Computed values

According to revPBE, YSc2InN4 (space group P4mm, tetragonal) has an average volume per atom of 12.9 Å3/atom.

At the GGA-PBE level, AuScSe2 (space group P3m1, trigonal) (biaxial ε_∥ = +2.4%, (11-20) plane) (remark: doubtful: it relaxed to a cell whose proportions differ from the given one's by over 8%) shows an average volume per atom of 29.0 Å3/atom.

According to TPSS, T-La2CuO4 (space group I4/mmm, tetragonal) (biaxial ε_∥ = +3%, (001) plane) has an average volume per atom of 14.0 Å3/atom. In the lab, unstrained La2CuO4 (Cmce) shows a volume of 13.63 Å³/atom (diffraction).

At the LDA level, MgSnGe2Sb4 (space group Cm, monoclinic) (-1.5% strain applied along the [010] axis) shows an average volume per atom of 24.8 Å3/atom.